WLuO4 (#2) (spin polarization neglected) was studied in r2SCAN+U, where its calculated density equals 9.46 g cm⁻³.
Within Meep, on r2SCAN, Bi3Ir (#204) is found to have an image contrast of the mask's dense lines of 92.9 % and a reticle-induced offset in best focus between two pitches of 12.4 nm.
C15b Ni5Hf was studied in OFR2, where its formation energy from the elements equals -0.34 eV per atom.
Ga2Ti4CN (#164) was studied in r²SCAN, where its magnetization M equals 0.00 μ_B/atom.
AlTi2N (#194) was studied in r²SCAN, where its calculated density equals 4.32 g cm⁻³, its decomposition energy ΔE_d (compound minus competing phases) equals -40 meV/atom and its total density of states (TDOS) at E_F equals 0.46 per eV per atom. Experimentally, it has a density of 4.31 g/cm³ (ceramic).
AuLi6 (#63) was studied in GGA-PBEsol, where its G equals 9 GPa and its elastic modulus (E) equals 25 GPa.
Within r²SCAN, LiNb2O5 (P1) is found to have a formation energy from the elements of -2.74 eV per atom.
Nb5ZrC6 (#12) was studied in r²SCAN, where its r2SCAN resistivity of a square wire of width 8 nm at 300 K, including any spin-orbit correction equals 39.6 μΩ·cm, its r2SCAN Drude scattering time τ of electrons at 300 K, including any SOC correction equals 4.7 fs, its phonon-limited resistivity at 77 K from the Ziman formula (r2SCAN, including any spin-orbit correction) equals 3.38 μΩ·cm, its plasma frequency (r2SCAN, with any SOC correction) equals 6.04 eV, its temperature coefficient of the phonon-limited resistivity at 300 K (r2SCAN, with any spin-orbit correction) equals 0.415 % per K and its resistivity along the most resistive direction divided by that along the least resistive (r²SCAN, any spin-orbit correction included) equals 1.17.
Within r²SCAN, SnNi3 (#59) is found to have a computed E_gap of 0.00 eV. Measurements on SnNi3 (P63/mmc) find a band gap of 0 eV (metallic, no gap).
SrCd3O4 (Cmmm) (gap: HSE06, wavelength: 589, thickness: 500) was studied in r2SCAN with independent particles and HSE06's gap, where absorption reaches 1 per μm (remark: 0.81 eV above the gap), where its photon energy at which the absorption coefficient reaches 1 μm⁻¹ equals 2.30 eV.
AcBN2 (P-1) was studied in r²SCAN, where its highest Γ-point phonon frequency without LO–TO splitting equals 1202 cm⁻¹, its wavenumber of the most intense Raman band in the 700–1400 cm⁻¹ region equals 754 cm⁻¹, its scattering efficiency S of the strongest band at Raman shifts from 700 to 1400 cm⁻¹ equals 51.6 10⁻⁹ per cm and steradian, its fraction of the full spectrum's integrated Raman intensity due to the strongest line from 700 to 1400 cm⁻¹ equals 7 % and its Raman efficiency summed over all non-longitudinal modes between 700 and 1400 cm⁻¹ equals 196.4 10⁻⁹ per cm and steradian.
Within r²SCAN, ZnYAsO (#129) is found to have a computed E_gap of 1.61 eV. Measurements on it find a band gap of 1.9 eV (optical).